Simulation summary

Formula & Symmetry & Case & Method & Calculated energy gap [eV] & lab value \\
\hline
scandium(III) selenide & Pnma, orthorhombic & +4.5% biaxial strain parallel to (001) & r2SCAN+rVV10 & 0.50 & unstrained Sc2Se3 (Fddd): band gap 2.13 eV \\
AgScZr2 & P4mm & - & LAK & 0.00 & - \\
BeZnGe$_2$N$_4$ & I$\bar{4}$, tetragonal & external pressure of 4.5 GPa & HSE06 & 3.97 & - \\
CdI2-type SiS2 & P-3m1 & -1% uniaxial strain along [11-20] & HSE06+D3 & 2.17 & - \\
CuGa$_3$As$_2$Se$_2$ & P$\bar{4}$m2, tetragonal & - & SCAN0 & 1.87 & - \\
LaTi3 & P-6m2 & - & HSEsol & 0.00 & - \\
beryllium & P6$_3$/mmc, hexagonal & under +3.6% shear between [0001] and [11$\bar{2}$0] & HSE06 & 0.00 & unstrained Be (P63/mmc): band gap 0 eV (a metal, no gap) \\
AlSiTe & R$\bar{3}$m, rhombohedral & - & r2SCANh & 1.60 & - \\
Ba$_2$ZrPbO$_6$ & Fm$\bar{3}$m, cubic & uniaxially strained by +0.5% along [111] & HSE06 & 3.82 & - \\
Bi2O2Se & I4/mmm & - & DD-r2SCANH & 1.24 & - \\
barium molybdate & P2$_1$/m, monoclinic & - & HSE06 & 5.54 & BaMoO4 (scheelite, I41/a): optical gap 4.5 eV (powder, ball-milled 5 h at 500 rpm, crystallite size 24 nm, UV-Vis absorption) \\
HgGa$_2$PbBr$_4$ & C2/m, monoclinic & - & r2SCAN+SOC & 1.30 & - \\
Ti$_3$GaC & Cmcm, orthorhombic & - & r2SCAN+SOC & 0.00 & - \\
stannite copper zinc germanium sulfide & - & uniaxially strained by +2.4% along [001] & HISS & 2.38 & unstrained Cu2ZnGeS4 (stannite, I-42m): band gap 2.25 eV (300 K, direct) \\
CdZnAl$_3$InO$_8$ & Cm, monoclinic & - & Hartree-Fock & 12.44 & - \\
BiSeO & I4/mmm, tetragonal & uniaxially strained by -1% along [001] & r²SCAN & 0.60 & - \\
PtAl & Pm$\bar{3}$m, cubic & cell parameters taken from PtCu & PBEsol & 0.00 & unstrained PtAl (cubic chiral B20 (FeSi type), P213): band gap 0 eV (metallic, no gap) \\
half-Heusler TiPtGe & - & - & GW (G0W0 from PBE) & 1.27 & - \\
chalcopyrite zinc silicon arsenide & - & external pressure of 2 GPa & B3PW91 & 2.19 & ZnSiAs2 (I-42d) at ambient pressure: band gap 1.74 eV (experimental pseudodirect gap quoted from Landolt-Börnstein) \\
VTiCN & R3m, rhombohedral & external pressure of 7.5 GPa & r²SCAN & 0.00 & - \\
LaCuO$_2$ & P6$_3$/mmc, hexagonal & - & r2SCAN+D3(BJ)-ATM & 2.75 & - \\
BeZnPb$_2$Sb$_2$As$_2$ & P1, triclinic & - & optPBE-vdW & 0.00 & - \\
2H-ScCuO$_2$ & - & under +3.38% shear between [0001] and [11$\bar{2}$0] & sX-LDA & 4.16 & unstrained ScCuO2 (phase not stated): optical gap 3.3 eV \\
Li$_2$GeSe$_2$Te & Imm2, orthorhombic & +3% biaxial strain parallel to (001) & HSE06 & 1.69 & - \\
RhAg & Pm$\bar{3}$m, cubic & - & HSE06 & 0.00 & - \\
MgCu$_2$GeTe$_4$ & I$\bar{4}$2m, tetragonal & external pressure of 8 GPa & HSE06 & 1.06 & - \\
Zr$_4$PtGa & I422, tetragonal & - & HSE12s & 0.00 & - \\
MoSi2-type OsAl$_2$ & - & - & r2SCAN0 & 1.70 & - \\
Li$_2$MnSnSe$_4$ & I$\bar{4}$, tetragonal & +3% biaxial strain parallel to (001), zero out-of-plane strain & RS-DDH & 2.67 & unstrained Li2MnSnSe4 (orthorhombic): band gap 2.03 eV \\
Na$_2$PbHgCl$_6$ & R3, rhombohedral & uniaxially strained by -0.75% along [1$\bar{1}$00] & HSEsol+SOC & 3.15 & - \\
HgRh$_2$O$_4$ & Fd$\bar{3}$m, cubic & - & r²SCAN & 0.94 & - \\
HfSiO4 & I41/amd & - & HSEsol & 7.13 & HfSiO4 (amorphous): band gap 6.0 eV \\